Computed values

## hexagonal KCo₂In₉ (space group P6/mmm)
MACE-MPA-0 (machine-learned potential) results
volume: 24.6 Å³/atom
lab value: volume 23.63 Å³/atom (293 K, diffraction)

## Hf2Zr2CN3 (space group R3m), +3% uniaxial strain along [0001], other dimensions held
PET-OMat-S (machine-learned potential) results
energy relative to the unstrained cell: 13.16 meV/atom
uniaxial stress, positive in tension: 11.47 GPa